Simulation summary

antimony sulfobromide (Pnma, no. 62), structure relaxed with r2SCAN+rVV10 / G0W0@HSE06 / calculated least direct gap: 2.99 eV [experiment: band gap = 2.22 eV]
corundum-type chromia, DFT+U geometry obtained with the r2SCAN functional / r2SCAN0 / calculated least direct gap: 6.10 eV [experiment: Cr2O3 (corundum, R-3c): smallest direct gap = 3.2 eV (film, 300 K, UV-Vis-IR absorption)]
mercuric chloride (Pnma, no. 62), structure relaxed with r2SCAN+rVV10 / LC-ωPBE / calculated least direct gap: 9.64 eV [experiment: optical gap = 4.45 eV (300 K, optical absorption edge)]
KFeO2 (Pbca) / HSEsol / calculated least direct gap: 4.70 eV